Computed values

When the rubidium mercury ruthenium bromide RbHgRuBr$_6$ (#149) is calculated with r2SCAN+rVV10, the rubidium electric field gradient (EFG) asymmetry parameter is 0.00, the principal EFG component V$_{zz}$ at the Hg site is 7.07 ×10²¹ V/m² and the mercury electric field gradient (EFG) asymmetry parameter is 0.01.
When trirutile Fe$_2$TeO$_6$ is calculated with r2SCAN with spin–orbit coupling, the magnetocrystalline anisotropy energy per unit volume is 0.47 MJ/m³ and the MCA energy is 0.14 meV per magnetic atom.
When B2 ScCo is calculated with r2SCAN with spin–orbit coupling, the magnetocrystalline anisotropy energy per unit volume is -0.55 MJ/m³ and the MCA energy is -0.11 meV per magnetic atom.
We ran r2SCAN meta-GGA on the 193Ir Mössbauer resonance in Mg-Rh-Ir compound MgRh$_{14}$Ir (#123) and found that its quadrupole splitting ΔE$_Q$ of Ir is 0.32 mm/s, its principal EFG component V$_{zz}$ at the Ir site is 2.04 ×10²¹ V/m² and its iridium electric field gradient (EFG) asymmetry parameter is 0.00.
When the 197Au Mössbauer spectrum of PdAu2In2 (R-3m) is calculated with r2SCAN meta-GGA, the quadrupole splitting ΔE$_Q$ of Au is 0.28 mm/s, the principal EFG component V$_{zz}$ at the Au site is 2.60 ×10²¹ V/m² and the gold electric field gradient (EFG) asymmetry parameter is 0.00.
When Cs$_2$LiMn(CN)$_6$ (#12) is calculated with r2SCAN meta-GGA, the volume is 18.5 Å³/atom. Experimentally, Cs2LiMn(CN)6 (Fm-3m) has a volume of 18.96 Å³/atom (diffraction).
We ran r2SCAN+rVV10 on the barium antimonide Ba$_5$Sb$_3$ (#193) and found that its nearest-neighbour Ba–Sb distance is 3.45 Å.
We ran r2SCAN meta-GGA on the 193Ir Mössbauer resonance in Rh-Ir-In compound Rh$_3$IrIn$_4$ (#123) and found that its quadrupole splitting ΔE$_Q$ of Ir is 0.80 mm/s, its principal EFG component V$_{zz}$ at the Ir site is 5.21 ×10²¹ V/m² and its iridium electric field gradient (EFG) asymmetry parameter is 0.00.
When Ag$_3$Br$_2$Cl$_3$ (#8) is calculated with r2SCAN+rVV10 shifted to the HSE06 gap, the long-wavelength index of refraction is 4.82 and the n at 589 nm is 1.07.
When holes in SrMg2FeH8 (P-3m1) is calculated with HSE06 with spin–orbit coupling (remark: The holes are so heavy that they may hop rather than move in bands, which the calculation assumes), the peak τ-scaled power factor σS²/τ at 300 K is 13 ×10¹⁰ W/(m K² s), the peak τ-scaled power factor σS²/τ at 600 K is 13 ×10¹⁰ W/(m K² s) and the peak τ-scaled power factor σS²/τ at 900 K is 13 ×10¹⁰ W/(m K² s).
When Ba5Au2 (C2/c) is calculated with r2SCAN meta-GGA, the principal EFG component V$_{zz}$ at the Au site is 16.8 ×10²¹ V/m², the gold electric field gradient (EFG) asymmetry parameter is 0.68, the Au NQCC (absolute value) is 223 MHz and the highest NQR transition frequency for Au is 120 MHz.
When the tetragonal Bi$_2$OS$_2$(001)/cubic BN(100) heterojunction is calculated with r2SCAN+rVV10 with HSE06 band edges, the band offset VBM(Bi$_2$OS$_2$) − VBM(BN) is 0.17 eV and the band offset CBM(Bi$_2$OS$_2$) − CBM(BN) is -4.96 eV.
We ran GW (G0W0 from r2SCAN) on the silver magnesium fluoride Ag$_6$MgF$_8$ (#148) and found that its calculated VBM–CBM gap is 3.18 eV.
We ran r2SCAN with spin–orbit coupling on the Ni-Pd-Au compound NiPd$_4$Au$_2$ (#65) and found that its magnetocrystalline anisotropy energy per unit volume is 0.066 MJ/m³ and its MCA energy is 0.044 meV per magnetic atom.
When Cu3Au(111) on SiO2(0001) (quartz structure) is calculated with r2SCAN+rVV10, the interface distance d$_{int}$ is 3.11 Å.
We ran HSE06 hybrid DFT on a F dopant on an O site paired with a N dopant on an O site (FO–NO) in low quartz (SiO$_2$) and found that its E$_{bind}$ for F$_{\mathrm{O}}$ (q = -1) + N$_{\mathrm{O}}$ (q = -1) → (F$_{\mathrm{O}}$–N$_{\mathrm{O}}$) (q = -2) (positive = bound) is -0.65 eV.
We ran r2SCAN meta-GGA on amorphous Al2O3 on InAs (remark: a learned potential made the glass; this method failed its lab check) and found that its gate insulator density ρ$_{ins}$ is 3.015 g/cm^3 and its insulator's high-frequency relative permittivity ε$_∞$ is 2.713.
We ran r2SCAN meta-GGA on Ni2PtZn (I-4m2) and found that its principal EFG component V$_{zz}$ at the Pt site is 5.40 ×10²¹ V/m² and its platinum electric field gradient (EFG) asymmetry parameter is 0.00.
When the 197Au Mössbauer resonance in Mo-Pd-Au compound MoPd$_2$Au$_2$ (#164) is calculated with r2SCAN meta-GGA, the quadrupole splitting ΔE$_Q$ of Au is 1.13 mm/s, the principal EFG component V$_{zz}$ at the Au site is 10.7 ×10²¹ V/m² and the gold electric field gradient (EFG) asymmetry parameter is 0.00.
We ran r2SCAN meta-GGA on the Sc-Ir-Ag compound Sc$_4$IrAg$_3$ (#123) and found that its principal EFG component V$_{zz}$ at the Ir site is -3.35 ×10²¹ V/m², its iridium electric field gradient (EFG) asymmetry parameter is 0.00, its Ir NQCC (absolute value) is 66.2 MHz and its highest NQR transition frequency for Ir is 33.1 MHz.
When C on O's site in La2(SeO3)3 (Pnma) (site 8d at 0.06 0.66 0.76, in the growth that favours it most) is calculated with r2SCAN with HSE06 band edges (remark: further charges may be stable), the formation energy E$_f$ of the defect with charge +2 for a Fermi level at the top of the valence band is -0.25 eV.
We ran r2SCAN meta-GGA on Sr2Au3InGe4 (P-4m2) and found that its elastic shear modulus is 22.2 GPa and its universal anisotropy index A^U is 0.17.
When a W dopant on a Nb site (WNb) in monoclinic AlNbO$_4$ is calculated with r2SCAN with HSE06 band edges, the donor level (+1/0) above E$_v$ is 3.55 eV and the donor ionization energy (+1/0) is 1.12 eV.
When the rubidium technetium chloride RbTcCl$_6$ (#166) is calculated with r2SCAN meta-GGA, the magnon stiffness is 424 meV Å² and the exchange stiffness constant A$_{ex}$ is 1.6 pJ/m.
We ran HSE06 with spin–orbit coupling on holes in the valence band of copper magnesium tin selenide Cu$_2$MgSnSe$_4$ (#111) and found that its Seebeck coefficient at 600 K and a carrier concentration of 1e+18 cm⁻³ is 149 μV K⁻¹, its Seebeck coefficient at 600 K and a carrier concentration of 1e+19 cm⁻³ is 418 μV K⁻¹, its Seebeck coefficient at 600 K and a carrier concentration of 1e+20 cm⁻³ is 244 μV K⁻¹ and its Seebeck coefficient at 600 K and a carrier concentration of 1e+21 cm⁻³ is 111 μV K⁻¹.
We ran r2SCAN meta-GGA on CoPdTe6 (P-1) and found that its ρλ figure of merit along the worst transport axis is 34.5 ×10⁻¹⁶ Ω m².
When NiAs2O (C2/m) is calculated with r2SCAN meta-GGA, the E$_{form}$ is -0.38 eV atom⁻¹.
When NiRh2Pt (I-4m2) is calculated with r2SCAN with spin–orbit coupling, the orbital magnetic moment of platinum with spins along c is 0.038 Bohr magnetons, the orbital magnetic moment of nickel with spins along [110] is 0.040 Bohr magnetons and the orbital magnetic moment of platinum with spins along [110] is 0.040 Bohr magnetons.
We ran r2SCAN+rVV10 on the potassium mercury tin selenide K$_2$HgSnSe$_4$ (#121) and found that its principal EFG component V$_{zz}$ at the Hg site is -10.5 ×10²¹ V/m² and its mercury electric field gradient (EFG) asymmetry parameter is 0.00.
We ran r2SCAN+U on Sm$_2$Co(SO$_4$)$_2$(TeO$_3$)$_2$ (#2) (300 K) and found that its lattice heat conductivity is 2.3 W m-1 K-1, its phonon thermal conductivity of the isotopically pure crystal is 2.3 W m-1 K-1, its κ$_L$ at 100 nm grain size is 1.8 W m-1 K-1, its thermal diffusivity α (lattice only) is 1.1 mm²/s and its anharmonic phonon linewidth as a percentage of phonon frequency (weighted by heat capacity) is 2.3.
When the Fe-Co-Pt compound FeCo$_2$Pt$_5$ (#55) is calculated with r2SCAN meta-GGA, the iron electric field gradient (EFG) asymmetry parameter is 0.30.
When FeNi6Zn2 (P-62m) is calculated with r2SCAN with spin–orbit coupling, the magnetocrystalline anisotropy energy per unit volume is 0.23 MJ/m³, the MCA energy is 0.036 meV per magnetic atom, the magnetic anisotropy field H$_K$ is 0.91 T, the magnetic hardness parameter κ is 0.85 and the BH_max limit is 79 kJ/m³.